## ordered Ta₀.₅Nb₀.₅C [P3̄m1]
r2SCAN meta-GGA results
volume per atom: 13.1 Å^3/atom

## InN [F-43m], at 10 GPa
optB86b-vdW results
volume per atom: 14.8 Å^3/atom
expt.: InN (P63mc) at ambient pressure: volume 15.39 Å³/atom (diffraction)

## Cu1 Ge1 Mn2 [P4/mmm], spins parallel
AM05 results
volume per atom: 12.2 Å^3/atom

## Bi1 Ni4 Sb1 Sn2 [I4/mmm]
HSE06 hybrid DFT results
remark: doubtful: the k-mesh, or the interpolation on it, may be too coarse
electronic DOS in a window of about ±0.2 eV centered on the Fermi energy: 0.485 states/eV per atom

## Br6 C2 Ca1 O6 S2 [R3̄]
rev-vdW-DF2 results
average electron effective mass: 1.14 m0

## Au2 In1 [Pnma]
r2SCAN meta-GGA results
volume per atom: 19.6 Å^3/atom

## Au1 C3 Cl1 F5 N1 [P2₁/m]
r²SCAN+D3(BJ) results
volume per atom: 15.8 Å^3/atom

## Rb1 Sn1 Te2 [I4/mcm]
LAK results
electronic DOS in a window of about ±0.2 eV centered on the Fermi energy: 0.308 states/eV per atom

## Pt3 S5 Se5 Sn2 [P3m1]
sX-LDA results
calculated energy band gap: 0.33 eV

## La4 O8 Pt1 [Cmmm]
DFT (PBEsol) results
calculated direct gap Eg,dir: 2.021 eV

## CsKReBr6 [F-43m]
PBEsol+SOC results
remark: not the ground state
magnetization M: 0.32 μ_B/atom

## C₁₀H₁₀Br₂O₂ [Cc]
rVV10 results
reciprocal of the direction-averaged inverse hole effective mass: 2.827 m0